Calculated properties

crystal, space group, system, method, remark, result, experimental value
HfSnGeSi3N8, "Pm, no. 6", -, mBJ, -, average electron effective mass 0.44 m_0, -
MgTe, "F-43m, no. 216", -, DFT-PBE, -, formation energy -0.88 eV per atom, "MgTe (wurtzite (B4), P63mc): formation enthalpy = -208 kJ/mol (298 K)"
CoNiGeSi, Pmn21, "(010) surface, 5.3 Å film", DFT-PBE, -, N(E) within ~0.2 eV of EF 0.984 states/eV per atom, -
CdI2-type HfSe2, -, -, DFT (LDA), doubtful: the gap is so narrow that the bands may be crossed or inverted, calculated smallest direct gap 1.208 eV, "smallest direct gap = 2.02 eV (1T, reflectivity)"
ordered Sn0.5Si0.5O2, "I41/amd, no. 141", "Vac_Si[0], 36 atoms per supercell, pure elements as reference", MACE-MPA-0 (machine-learned potential), -, E_f 13.46 eV, -
ordered Ge2.5Si0.5N4, "I-4, no. 82", "Ga_Ge (site 2 of 2), substituted fraction x = 1/10", DFT (LDA), -, total magnetic moment per cell 1 μB; highest spin magnetic moment among all atomic sites 0.085 μB, -
B1 RbCl, -, -, PBE0@PBE, -, calculated energy gap 7.10 eV, "band gap = 8.2 eV (rocksalt, 80 K, direct, Γ15(3/2)-Γ1 interband threshold, optical absorption)"
ordered PbS0.5Se0.5(11-20) surface, "R-3m, no. 166", thickness t = 8.6 Å, DFT-PBE, -, ionisation energy 4.70 eV, -
BaAl2Te4(100) surface, "I422, no. 97", thickness t = 12.7 Å, DFT-PBEsol, -, electron affinity 3.62 eV, -
HfZrCu, "I4mm, no. 107", -, DFT-PBEsol, -, formation energy -0.15 eV per atom, -
3R-MoSe2, -, "2D sheet, 3-layer slab", PBE+D3(BJ), -, average electron effective mass 0.66 m_0, -
FeB-type LaSi, Pnma, "(010) surface, 7.9 Å film", DFT (r2SCAN), -, N(E) within ~0.2 eV of EF 0.649 states/eV per atom, -
SrCuSb, "P63/mmc, no. 194", "Vac_Cu[0], calculated in a cell of 24 atoms", DFT (r2SCAN), doubtful, N(E) within ~0.4 eV of EF 0.135 states/eV per atom, -
NbMoW, "P-3m1, no. 164", -, SCAN, -, N(E) within ~0.4 eV of EF 0.503 states/eV per atom, -
ordered FeS0.5Se0.5, "P4/nmm, no. 129", biaxially strained by +1.5% in the (001) plane, rev-vdW-DF2, doubtful, N(E) within ~0.4 eV of EF 0.691 states/eV per atom, -
L10 NiZn(110) surface, -, thickness t = 11.5 Å, DFT-PBEsol, doubtful, N(E) within ~0.2 eV of EF 0.416 states/eV per atom, -
In6As5Sb, Pm, -, DFT-PBE, -, calculated energy gap between occupied and unoccupied states 0.000 eV, -
Li4Cl3Br, C2/m, "(010) surface, 7.3 Å film", PET-OMat-S (machine-learned potential), -, surface energy γ 0.24 J/m2, -
CuAlHf2O6, R3, -, DFT-PBE, -, average electron effective mass 0.50 m_0, -
TiIrSi2, Pmc21, -, MACE-MPA-0 (machine-learned potential), -, average volume per atom 14.0 A^3/atom, -
RbLaRu2O6, P4/mmm, "neutral O vacancy (site 3 of 3), 30-atom cell", DFT (r2SCAN), -, N(E) within ~0.4 eV of EF 0.553 states/eV per atom; spin polarization near the Fermi level -11.26 %, -
TiS2, "P-3m1, no. 164", -, PBE+D3(BJ), -, average volume per atom 17.9 A^3/atom, volume = 19.14 Å³/atom (diffraction)
ordered Cd0.25Zn0.75O, "P3m1, no. 156", "Zn_i[0], 32 atoms per supercell, pure elements as reference", MACE-MPA-0+D3(BJ) (machine-learned potential), -, E_f 1.81 eV, -
ordered Ti0.75Zr0.25O2, "Pmm2, no. 25", "Vac_Zr[0], 48 atoms per supercell, pure elements as reference", DFT-PBEsol, -, E_f 13.32 eV, -